PBE0 run on LiNbO3-type zinc tin trioxide, Cd(Sn), 1 in 8 finished: calculated widest band gap in the vicinity of the Fermi level = 1.871 eV, calculated HOMO-LUMO gap = 1.792 eV, total spin magnetic moment of the cell = 2 μB, max. atomic spin moment ms = 0.390 μB; vs expt.: undoped ZnSnO3 (R3c): band gap = 3.4 eV
B1WC run on LiCa4B3N6 (Im-3m), Ga(B), 1 in 6 finished: calculated widest band gap in the vicinity of the Fermi level = 2.849 eV, calculated HOMO-LUMO gap = 2.849 eV
r²SCAN+D3(BJ)-ATM run on hexagonal cadmium(II) telluride, Ir(Cd), 1 in 18 finished: calculated widest band gap in the vicinity of the Fermi level = 0.509 eV, calculated HOMO-LUMO gap = 0.509 eV; vs expt.: CdTe (P63mc): band gap = 1.47 eV (film, UV-Vis absorption)
hybrid DFT (HSE06) run on Al4PAsSb2 (I-4) finished: calculated widest band gap in the vicinity of the Fermi level = 1.767 eV, calculated HOMO-LUMO gap = 1.767 eV
hybrid DFT (HSE06) run on InGa2Te3, neutral Te vacancy (site 6 of 6) in a sheet, 36-atom cell finished: calculated widest band gap in the vicinity of the Fermi level = 1.493 eV, calculated HOMO-LUMO gap = 1.493 eV
DFT (PBEsol) run on CsMg4As3 (P4/mmm), S(As) (8-fold site), 1 in 12 finished: calculated widest band gap in the vicinity of the Fermi level = 1.045 eV, calculated HOMO-LUMO gap = 0.000 eV
hybrid DFT (HSE06) run on SrZnC2O6 (R-3), Se(O), 1 in 24 finished: calculated widest band gap in the vicinity of the Fermi level = 4.672 eV, calculated HOMO-LUMO gap = 4.672 eV
hybrid DFT (HSE06) run on Mg2C (magnesium methanide) (Fm-3m) finished: calculated widest band gap in the vicinity of the Fermi level = 1.370 eV, calculated HOMO-LUMO gap = 1.370 eV
HSE06+D3(BJ) run on CdSn7O8 (Amm2) finished: calculated widest band gap in the vicinity of the Fermi level = 0.431 eV, calculated HOMO-LUMO gap = 0.431 eV
DFT (r2SCAN) run on Ga2TaSbO8 (Cmmm), Sn(Ga), 1 in 8 (remark: doubtful: the moment doesn't fit the electron count, so bands are partly filled on this k-mesh) finished: calculated widest band gap in the vicinity of the Fermi level = 2.234 eV, calculated HOMO-LUMO gap = 0.000 eV
ωB97X run on Hf2Zr2VS10 (C2/m), Ga substituting for Zr, 1 in 4 finished: calculated widest band gap in the vicinity of the Fermi level = 6.311 eV, calculated HOMO-LUMO gap = 6.311 eV, total spin magnetic moment of the cell = 1 μB, max. atomic spin moment ms = 1.106 μB
HSE06+D3(BJ) run on NaH3O2 (Pbca) finished: calculated widest band gap in the vicinity of the Fermi level = 6.079 eV, calculated HOMO-LUMO gap = 6.079 eV